compound; symmetry; system; method; remark; result; measured
TiTaNbC3; P3m1, no. 156; (10-10) plane strained biaxially by +0.75%; optB86b-vdW; -; electronic DOS in a window of about ±0.2 eV centered on the Fermi energy 0.320 states/eV per atom; -
Cd2FeClBr5; P3m1, no. 156; -; rVV10; -; "electronic DOS in a window of about ±0.2 eV centered on the Fermi energy 0.401 states/eV per atom; spin polarization around the Fermi energy -100 %; maximum site-projected spin moment 3.491 μ_B"; -
Ag2CuSn; Pmm2, no. 25; -; PBE; -; electronic DOS in a window of about ±0.2 eV centered on the Fermi energy 0.274 states/eV per atom; -
CrAlB3; Cm, no. 8; (001) plane strained biaxially by -1%; SCAN; doubtful; electronic DOS in a window of about ±0.2 eV centered on the Fermi energy 0.142 states/eV per atom; -
Ru2Co3Ni3; P-4m2, no. 115; same cell size and shape as Fe2Co3Ni3; PBE; -; "electronic DOS in a window of about ±0.2 eV centered on the Fermi energy 1.560 states/eV per atom; spin polarization around the Fermi energy -5.94 %; maximum site-projected spin moment 1.323 μ_B"; -
SnV3Ge4; P-43m, no. 215; same cell size and shape as SnSi3Ge4; PBEsol; -; "electronic DOS in a window of about ±0.2 eV centered on the Fermi energy 1.050 states/eV per atom; spin polarization around the Fermi energy 81.20 %; maximum site-projected spin moment 0.909 μ_B"; -
VTa3Si4; Pmmm, no. 47; -; r2SCAN; -; electronic DOS in a window of about ±0.2 eV centered on the Fermi energy 0.394 states/eV per atom; -
Co; Fm-3m; -; PBEsol; -; "electronic DOS in a window of about ±0.2 eV centered on the Fermi energy 1.188 states/eV per atom; average vF 3.685 10⁵ m/s; spin polarization around the Fermi energy -73.51 %; maximum site-projected spin moment 1.668 μ_B"; Co (cubic close-packed (fcc), nanocrystalline, Fm-3m): ordered moment 1.8 μB (film, 21.6 nm, for Co, 300 K, SQUID magnetometry)
AuPd3In4; P3m1; -; PBEsol; -; electronic DOS in a window of about ±0.2 eV centered on the Fermi energy 0.415 states/eV per atom; -
Hg2MgHfSe4; P-3m1, no. 164; -; PBEsol; -; electronic DOS in a window of about ±0.2 eV centered on the Fermi energy 0.499 states/eV per atom; -
HfTi2N3; P-3m1; +0.8% biaxial strain in the (11-20) plane; optB88-vdW; -; electronic DOS in a window of about ±0.2 eV centered on the Fermi energy 0.360 states/eV per atom; -
Sr2TiNbO6; P4/mmm, no. 123; -; PBEsol; -; electronic DOS in a window of about ±0.2 eV centered on the Fermi energy 0.190 states/eV per atom; -
ordered CeCl1.5Br1.5; Pm, no. 6; uniaxially strained by -3.6% along [010], zero transverse strain; PBE; -; "electronic DOS in a window of about ±0.2 eV centered on the Fermi energy 1.464 states/eV per atom; spin polarization around the Fermi energy 100 %; maximum site-projected spin moment 0.984 μ_B; energy relative to the unstrained structure 7.655 meV atom⁻¹; uniaxial tensile stress (negative in compression) -2.360 GPa"; -
TaNb2N3; P-3m1, no. 164; -; PBEsol; -; electronic DOS in a window of about ±0.2 eV centered on the Fermi energy 0.426 states/eV per atom; -
MnFe3; P4/mmm, no. 123; -; revPBE; -; "electronic DOS in a window of about ±0.2 eV centered on the Fermi energy 0.940 states/eV per atom; average vF 2.580 10⁵ m/s; spin polarization around the Fermi energy 42.48 %; maximum site-projected spin moment 2.343 μ_B"; -
Sn3Ge2C; P3m1; -1.2% biaxial strain in the (0001) plane; rev-vdW-DF2; -; "electronic DOS in a window of about ±0.2 eV centered on the Fermi energy 0.290 states/eV per atom; energy relative to the unstrained structure 3.212 meV atom⁻¹; mean biaxial stress (tension positive) -1.638 GPa"; -
Hf2ZrWC4; C2/m, no. 12; -; LDA; -; electronic DOS in a window of about ±0.2 eV centered on the Fermi energy 0.306 states/eV per atom; -
A15 Mo3Ge; Pm-3n, no. 223; same cell size and shape as Mo3Si; PBE; -; electronic DOS in a window of about ±0.2 eV centered on the Fermi energy 0.520 states/eV per atom; -
CoO; P63/mmc, no. 194; -; PBE; -; "electronic DOS in a window of about ±0.2 eV centered on the Fermi energy 1.176 states/eV per atom; average vF 1.560 10⁵ m/s; maximum site-projected spin moment 2.303 μ_B"; CoO (rock salt, Fm-3m): ordered moment 3.7 μB (for Co)
HgPtAs2; R3m, no. 160; -; PBEsol; -; "electronic DOS in a window of about ±0.2 eV centered on the Fermi energy 0.529 states/eV per atom; average vF 6.135 10⁵ m/s"; -
ordered Sn0.125Ge0.875; Cm, no. 8; (001) plane strained biaxially by -1%; GFN1-xTB (tight binding); -; "electronic DOS in a window of about ±0.2 eV centered on the Fermi energy 0.033 states/eV per atom; energy relative to the unstrained structure 1.807 meV atom⁻¹; mean biaxial stress (tension positive) -1.095 GPa"; -
Na4HgTl3; P-4m2, no. 115; -; PBE; doubtful; electronic DOS in a window of about ±0.2 eV centered on the Fermi energy 0.269 states/eV per atom; -
ordered In2S1.5Te1.5; C2/m, no. 12; (100) plane strained biaxially by +1%; r2SCAN+rVV10; -; "electronic DOS in a window of about ±0.2 eV centered on the Fermi energy 0.104 states/eV per atom; energy relative to the unstrained structure 1.619 meV atom⁻¹; mean biaxial stress (tension positive) 0.947 GPa"; -
FePt2Ni; P4/mmm, no. 123; -; PBE; -; "electronic DOS in a window of about ±0.2 eV centered on the Fermi energy 0.789 states/eV per atom; average vF 3.712 10⁵ m/s; spin polarization around the Fermi energy -54.41 %; maximum site-projected spin moment 3.182 μ_B"; -
MnP-type FeP; Pnma, no. 62; -; PBEsol; -; "electronic DOS in a window of about ±0.2 eV centered on the Fermi energy 0.285 states/eV per atom; maximum site-projected spin moment 0.581 μ_B"; ordered moment 0.41 μB (MnP type, for Fe, double-helix order)
CoNiAl2; P2/m, no. 10; (010) plane strained biaxially by +0.75%; PBEsol; -; "electronic DOS in a window of about ±0.2 eV centered on the Fermi energy 0.719 states/eV per atom; average vF 3.326 10⁵ m/s; spin polarization around the Fermi energy -34.86 %; maximum site-projected spin moment 0.655 μ_B; energy relative to the unstrained structure 1.222 meV atom⁻¹; mean biaxial stress (tension positive) 2.127 GPa"; -
Ta2PdS6; C2/m; +3% uniaxial strain along [010]; PBE; -; electronic DOS in a window of about ±0.2 eV centered on the Fermi energy 0.085 states/eV per atom; -
Cu2CdSiO4; P4mm, no. 99; -; rVV10; -; electronic DOS in a window of about ±0.2 eV centered on the Fermi energy 0.503 states/eV per atom; -
NbMoSe4; -; sheet, +1.6% biaxial strain in its plane; GFN1-xTB (tight binding); -; "electronic DOS in a window of about ±0.2 eV centered on the Fermi energy 0.754 states/eV per atom; energy relative to the unstrained structure 4.032 meV atom⁻¹; average in-plane stress (tensile positive) 1.169 N/m"; -
WN; P63/mmc, no. 194; uniaxially strained by +2.25% along [1-100], zero transverse strain; optB88-vdW; -; electronic DOS in a window of about ±0.2 eV centered on the Fermi energy 0.337 states/eV per atom; -
BiRuO3; R3c; +2.4% uniaxial strain along [0001]; TPSS; -; electronic DOS in a window of about ±0.2 eV centered on the Fermi energy 0.672 states/eV per atom; -
PdNi3Sn2Si2; Pm, no. 6; -; PBE; -; electronic DOS in a window of about ±0.2 eV centered on the Fermi energy 0.426 states/eV per atom; -